Formula & Symmetry & Case & Theory & Volume [Å³ per atom] & measured \\
\hline
Li2MoF6 (lithium hexafluoromolybdate(IV)) & No. 149 & -1% biaxial strain in the (0001) plane & PET-OMat-S (machine-learned potential) & 11.7 & unstrained Li2MoF6 (P42/mnm): volume = 11.21 Å³/atom (diffraction) \\
Al2In3N4Sb & No. 160 & - & DFT-r2SCAN & 16.6 & - \\